compound	space group	case	theory	remark	computed energy gap [eV]	measured
rhombohedral CsAlSbH	R3m	at the lattice parameters of RbAlSbH	DFT-HSE06	-	2.45	-
cubic Nb-Al-Co compound NbAlCo4	F-43m	-	HSEsol	-	0.00	-
orthorhombic cesium rubidium silver antimonide CsRbAgSb	Ama2	+1.5% isotropic strain within the (001) plane	GW (G0W0 from HSE06)	-	2.14	-
orthorhombic La-Cu-In compound La4CuIn3	Pmm2	+0.5% uniaxial deformation along [010]	DFT-HSE06	-	0.00	-
trigonal YSc3C2Se2	P3m1	at the lattice parameters of YSc3C2S2	DFT-PBEsol	-	0.00	-
rhombohedral Sn2GeSi7	R3m	-	HSE12s+SOC	-	0.46	-
Ag2RuBr6	Fm-3m	on the lattice of K2RuBr6	DFT-r2SCAN	-	0.00	-
cubic magnesium indium oxide MgIn2O4	Fd-3m	at the lattice parameters of CdIn2O4	DFT-r2SCAN	-	2.17	-
rhombohedral barium lanthanum niobium oxide Ba2LaNbO6	R-3	-	TPSS	-	3.43	-
ScHfTi2P2	I4mm	-	HSEsol	-	0.00	-
AlGaTe3	Cmc21	-	r2SCAN+D3(BJ)	-	1.10	-
AuZn2AlTe4	I-42m	-	DFT-HSE06	-	1.64	-
hexagonal Ca-Y compound CaY3	P-6m2	-	DFT-HSE06	-	0.00	-
CaAlBiO	P63mc	-	AM05	-	0.77	-
Ag3In2GaTe6	C2	-	r2SCAN0	-	1.53	-
monoclinic La-Hf-Hg-In compound LaHf2Hg3In6	C2/m	-	DFT-r2SCAN	-	0.00	-
In2Al3N5	R-3m	at 2.5 GPa	DFT-PBEsol	-	2.31	-
orthorhombic niobium gold boride Nb2AuB2	Cmmm	-	rev-vdW-DF2	-	0.00	-
orthorhombic magnesium cadmium oxide Mg3CdO4	Imm2	-	RS-DDH	-	4.28	-
rhombohedral copper molybdenum bromide Cu2MoBr6	R-3	-2.4% isotropic strain within the (0001) plane	HSE06+D3(BJ)	doubtful	0.33	-
tetragonal Nb-Zn-In compound Nb3Zn2In	P4/mmm	at the lattice parameters of Hf3Zn2In	DFT-HSE06	-	0.00	-
tetragonal W-Cu-Ni compound WCuNi2	I-4m2	at the lattice parameters of WPtNi2	DFT-HSE06	-	0.00	-
cubic Mg2Sc6NO	Fm-3m	-	WC	-	0.00	-
rhombohedral CdAl4P4Te	R3m	-1% uniaxial deformation along [11-20]	DFT-HSE06	-	0.75	-
tetragonal sodium oxide NaO	P42/mnm	-	DFT-HSE06	-	4.01	-
Cs2K3LiF6	C2	-	DFT-r2SCAN	-	6.04	-
triclinic Mg4Sb5As3	P1	-	MS2	-	1.03	-
rhombohedral cadmium mercury telluride Cd4HgTe5	R3m	-	TPSSh	-	0.91	Cd4HgTe5 (alloy, F-43m): band gap = 1.05 eV (300 K, optical transmission)
tetragonal cadmium indium aluminum selenide CdInAlSe4	I-4	at the lattice parameters of MgInAlSe4	DFT-r2SCAN	-	1.95	-
monoclinic indium gallium aluminum phosphide InGa2AlP4	C2/m	-	DFT (LDA)	-	0.00	-
triclinic Sb3AsNb4O16	P1	-	r2SCAN50+SOC	doubtful: the cell isn't fully relaxed	6.34	-
tetragonal LiCa2NS	P4/mmm	-	DFT-HSE06	-	2.11	-